Simulation summary

BaCa2As2 (space group No. 164) / DFT-PBE / computed smallest direct gap: 1.550 eV
NbReS2Se2 (space group No. 187), external pressure of 6 GPa / PBE+D3(BJ) / lattice constant a: 3.239 Å / lattice constant c: 11.51 Å / density: 7.962 g/cm³ / mean distance to the nearest neighbour: 2.469 Å
V3TiS4Se4 (space group P-6m2) / r²SCAN+rVV10 / magnetic moment: 0.23 μB per atom
SrNiPO5 (space group No. 5) / PBE+U / lattice constant a: 12.45 Å / lattice constant b: 7.197 Å / lattice constant c: 7.279 Å / β of the conventional cell: 90.00 °
HfRh3 (space group Pm-3m) / DFT (r2SCAN) (remark: without LO-TO splitting) / highest zone-center phonon: 208 cm⁻¹
Au3Cu (space group Pm-3m), +1% uniaxial strain along [001] / EAM (force field) / volume: 15.7 Å³ per atom; vs lab value: unstrained Au3Cu (Pm-3m): volume = 15.76 Å³/atom (diffraction)
CdSnO2 (space group P21/m), on the lattice of MgSnO2 / r²SCAN+D3(BJ) / computed band gap: 0.50 eV
GeSiO3 (space group No. 221) / MACE-MPA-0 (machine-learned potential) / shear modulus (Hill average): 114.6 GPa / Young's modulus (Hill average): 297.6 GPa / elastic constant C11: 323.1 GPa / elastic constant C12: 208.1 GPa / elastic constant C44: 181.3 GPa / Poisson's ratio (Hill average): 0.299
MoReTe4 (space group No. 187) / HSEsol / largest spin moment on one atom: 0.939 μB
tetragonal ZrO2, +1.5% uniaxial deformation along [110] / rigid-ion Morse (force field) (remark: doubtful) / volume: 11.1 Å³ per atom; vs lab value: unstrained ZrO2 (P42/nmc): volume = 11.16 Å³/atom (diffraction)
hexagonal WN (space group No. 187) / AM05 (remark: doubtful: it includes the strain energy of another functional's geometry) / formation energy: -0.19 eV per atom; vs lab value: formation enthalpy = -24.5 kJ/mol (δ, WC-type, 298 K)
ordered W0.5Mo0.5Se2, 2D slab, uniaxially strained in-plane by +2.25%, normal to a shortest lattice vector / MACE-MPA-0 (machine-learned potential) / lowest optical phonon at the zone centre (negative if imaginary): 97.92 cm⁻¹
ordered SnS0.5SeTe0.5, 2D slab / DFT-PBE (remark: doubtful) / work function: 5.47 eV
ordered W0.375Mo0.625 (space group No. 5), biaxial ε∥ = -2.4%, (001) plane / PET-OMAD-S (machine-learned potential) / volume: 15.1 Å³ per atom
Re3B (space group No. 63), +1% uniaxial deformation along [010] / DFT-PBE / density of states within about 0.2 eV of the Fermi level: 0.562 states/eV per atom / energy relative to the unstrained cell: 1.516 meV/atom / uniaxial stress, positive in tension: 3.817 GPa
ZrMoN2 (space group No. 187) / PET-OMat-S (machine-learned potential) / lowest optical phonon at the zone centre (negative if imaginary): 147.4 cm⁻¹
cubic perovskite BaRuO3 (space group Pm-3m), on the lattice of BaFeO3 / DFT (r2SCAN) (remark: doubtful) / density of states within about 0.2 eV of the Fermi level: 0.264 states/eV per atom / largest spin moment on one atom: 1.455 μB
Sn4C3Ge (space group No. 156) / rev-vdW-DF2 / formation energy: 0.75 eV per atom
RbCuMnS2 (space group No. 119), biaxial ε∥ = -4.5%, (001) plane / DFT-PBEsol / magnetic moment: 1.00 μB per atom
CdGa2GeN4 (space group I-4), -0.75% biaxial strain in the (001) plane / WC (remark: doubtful) / hole mass (harmonic mean over directions): 0.311 m_e
FeAlO3 (space group R-3) / PBE+U / volume: 9.6 Å³ per atom; vs lab value: FeAlO3 (Pna21): volume = 9.85 Å³/atom (298 K, diffraction)
Co8Ge5Si3 (space group R3) / SevenNet-0 (machine-learned potential) / elastic constant C44: 55.66 GPa / Poisson's ratio (Hill average): 0.338 / longitudinal speed of sound in a polycrystal: 5.529 km/s / transverse speed of sound in a polycrystal: 2.734 km/s / elastic Debye temperature: 400.8 K
Rb2CsScF6 (space group No. 87), biaxial ε∥ = -1.2%, (110) plane / DFT (r2SCAN) / electron effective mass: 0.52 electron masses
Sr2RuTaO6 (space group No. 123) / DFT-PBEsol / density: 7.305 g/cm³ / mean distance to the nearest neighbour: 2.113 Å / lattice constant a: 3.986 Å / lattice constant c: 7.916 Å / mean distance from the Sr site to its first shell of neighbours: 2.660 Å
NbSeF2 (space group No. 123) / SevenNet-l3i5 (machine-learned potential) / elastic constant C44: 22.27 GPa / Poisson's ratio (Hill average): 0.320 / longitudinal speed of sound in a polycrystal: 6.101 km/s / transverse speed of sound in a polycrystal: 3.138 km/s / elastic Debye temperature: 376.2 K
Cd6S3Se2Te (space group Cm), -1.5% uniaxial strain along [001] / DFT-PBEsol / lattice constant a: 15.83 Å / lattice constant b: 4.288 Å / lattice constant c: 9.989 Å / density: 5.360 g/cm³ / mean distance to the nearest neighbour: 2.566 Å / shortest distance from Se to its first shell of neighbours: 2.609 Å
Hg2SeTe (space group R3m) / PET-OMat-S (machine-learned potential) / bulk modulus: 36 GPa
La3YO6 (space group No. 8) / DFT-PBE / computed band gap: 3.92 eV
ordered InTe0.125S0.125Se0.75 (space group No. 160), ε_biax = -3% in the (0001) plane, all other strains zero / PBE+D3(BJ) / lowest optical phonon at the zone centre (negative if imaginary): 38.45 cm⁻¹
PbFCl (space group No. 129), same cell size and shape as BaFCl / DFT (r2SCAN) (remark: without LO-TO splitting) / highest zone-center phonon: 261 cm⁻¹
ordered Hf0.5Zr0.25Ti0.25O2 (space group No. 111) / PW91 / computed band gap: 3.32 eV
MnFeCoNi (space group Pmm2) / WC (remark: doubtful: it includes the strain energy of another functional's geometry) / formation energy: 0.02 eV per atom